[TM] InSbSe3 (Cmc21), atomically thin sheet, 2 layers: theoretical minimum direct band gap = 1.117 eV [experiment: bulk InSbSe3 (Pnma): band gap 0.92 eV (optical measurement)]
[r2SCAN] Bi2Pd (Fm-3m), neutral antisite palladium on the bismuth sublattice, 24-atom cell: mean outward relaxation of the nearest neighbours around the defect = 0.068 Å, displacement d_max of the most displaced host atom = 0.203 Å
[PBEsol] Pt2Zn3Sn2 (P63/mmc), neutral zinc self-interstitial, 42-atom cell, from the pure elements (remark: doubtful): formation energy E_f = 1.04 eV
[optPBE-vdW] AuCu3In (001) (Imma), 12.7 Å film: workfunction = 4.44 eV
[HSE06] Pt9Ge5As (P21/m), middle pair (remark: doubtful: it includes the strain energy of another functional's geometry): pair interaction energy E_int (negative values indicate attraction) = 0.005 eV
[optB88-vdW] S4O15I2 (P1), selenium at the iodine position (site 1 of 2), 25% Se (remark: doubtful: differences from other cells or methods may come from unequal k-meshes, smearings or other settings): maximum spin magnetic moment on a single atom = 0.487 μB
[PET-OMat-S (machine-learned potential)] Rh4CuAl3 (R-3m), neutral Cu vacancy, 32-atom cell, from the pure elements: formation energy E_f = 1.16 eV
[HISS] orthorhombic TiNiSi (Pnma), neutral titanium monovacancy, 24-atom cell: near-Fermi-level density of states (DOS, window half-width ≈ 0.4 eV) = 0.387 states/eV per atom
[HSEsol] IrPtCo6Ni2 (Pm): theoretical band gap = 0.00 eV
[r2SCAN] Tl2ZnSiTe4 (100) (I-42m), 8.3 Å film: specific surface energy = 0.18 J m⁻²
[TPSS] Cd2SeTe (110) (Pmn21), 8.0 Å film: theoretical minimum direct band gap = 1.176 eV
[r2SCAN0] zinc-blende BN, indium at the boron position, 1 in 27: theoretical largest spacing between adjacent energy levels near the Fermi level = 6.414 eV, theoretical energy gap between occupied and unoccupied states = 6.414 eV [experiment: undoped BN (zincblende, F-43m): band gap 6.36 eV (298 K)]
[SG4] Zr4AuAg (P4/mmm), (110) surface, 6.9 Å film: near-Fermi-level density of states (DOS, window half-width ≈ 0.2 eV) = 1.579 states/eV per atom
[r2SCAN] Sr3PdSn3Bi2 (P31m), neutral tin monovacancy, 27-atom cell: near-Fermi-level density of states (DOS, window half-width ≈ 0.4 eV) = 0.410 states/eV per atom
[PBEsol] LiCd2GaSe2S2 (Fmm2): m_e* = 0.17 m0
[PBEsol] Ba2UMnS2O4 (I4/mmm): hole conductivity effective mass (directional harmonic mean) = 1.304 m0, maximum zone-centre vibrational frequency of the computational cell = 598.1 cm⁻¹, maximum spin magnetic moment on a single atom = 4.023 μB